Computed values

Within WC, Pd₂CuSn₂ in No. 164 is found to have an electronic density of states near the Fermi level (within about 0.2 eV) of 0.275 states/eV per atom.
Within DFT-HSE06, cesium hexafluorobromate (CsBrF₆) in No. 166 (remark: without LO-TO splitting) is found to have a highest-frequency Γ mode without LO–TO splitting of 592 cm^-1. When CsBrF6 (R-3) is measured, the highest zone-centre phonon is 562 cm⁻¹ (powder, Raman).